Computed values

[DFT (PBEsol)] Mn2FePtZn4 (Pmmm): volume = 13 Å³/atom
[GFN1-xTB (tight binding)] Si5CGe4 (R3m), +2% biaxial strain in the (0001) plane: volume = 21 Å³/atom
[DFT (PBE)] Ru2CoNiSi8 (R3m): volume = 14 Å³/atom
[DFT-LDA] B4 ZnO: volume = 12 Å³/atom; vs experiment: volume = 11.80 Å³/atom (diffraction)